RbNbTeO6 [Imma] | HSE06 hybrid DFT | computed least direct gap 4.41 eV
TiScCuSe2S2 [P4_122] | r2SCAN meta-GGA | bulk modulus 82 GPa
antiperovskite ZnNi3C | r2SCAN+rVV10 | density 8.17 g/cm³ | energy above competing phases 110 meV/atom | cohesive energy 4.87 eV/atom | states at Fermi level 0.89 per eV per atom
hafnium digermanide (HfGe2) [P4/nmm] | r2SCAN meta-GGA | volume 18.6 Å³ per atom; vs experiment: HfGe2 (Cmcm): volume 18.03 Å³/atom (diffraction)
(001) Ga2Hf3Ge2SiTe surface [I-4m2] | r2SCAN+rVV10 | work function 4.89 eV
LuZn8Co15S32 [R-3m] | HSEsol | density 4.95 g/cm³ | energy above competing phases 61 meV/atom
B37N35 [P1] | r2SCAN meta-GGA | computed band gap 1.43 eV
cubic perovskite SrTaO3 [Pm-3m], (111) surface | r2SCAN+rVV10 | work function 2.87 eV
(001) SnAuTa3C2 surface [P2/m], slab: large | RPBE | adsorption energy of H by RPBE 0.57 eV
RbNa11Rh6F36 [P3] | r2SCAN meta-GGA | formation energy -2.35 eV per atom
ordered Li2Hf0.5Ti0.5O3 [C2/c] | r2SCAN meta-GGA | electronic permittivity by r2SCAN 3.94
titanium(III) sulfide (Ti2S3) [P6_3/mmc], (0001)-oriented surface | r2SCAN+rVV10 | work function 5.59 eV
(10-11) CuSbTe surface [P-3m1] | r2SCAN meta-GGA | work function 4.91 eV
Cr18Si5O33(CH3)5(BO3) [R3] | r2SCAN+U+rVV10 | volume 11.1 Å³ per atom
(041) AlNi4Gd surface [Cmmm] | r2SCAN meta-GGA | surface energy 1.94 J/m²
Ta2Zn2NF11 [C2/c] | HSE06 hybrid DFT | computed band gap 4.98 eV